Computed values

At the HISS level, the platinum tin silicide Pt5SnSi (P4/mmm) shows an atomic volume of 15.6 A^3/atom. At the DFT-HSE06 level, Br5Ca4P (C2/m) shows an atomic volume of 31.3 A^3/atom. According to DFT-PBEsol, the titanium molybdenum tungsten carbide Ti4MoWC4 (Pm) (-1.5% biaxial strain parallel to (001)) has an atomic volume of 11.1 A^3/atom. According to DFT-r2SCAN, As4BGa4Sb (R3m) has an atomic volume of 22.1 A^3/atom. According to DFT-HSE06, AsCuGeSe (R3m) has an atomic volume of 21.9 A^3/atom. At the DFT-PBEsol level, zinc-blende SrO (F-43m) shows an atomic volume of 21.4 A^3/atom. In experiments on SrO (Fm-3m), the volume is 17.18 Å³/atom (diffraction). According to DFT-HSE06, Sc3AlSi2 (Immm) has an atomic volume of 18.7 A^3/atom. At the DFT-r2SCAN level, intermetallic Ir2PdGa3 (P4/mmm) shows an atomic volume of 14.1 A^3/atom.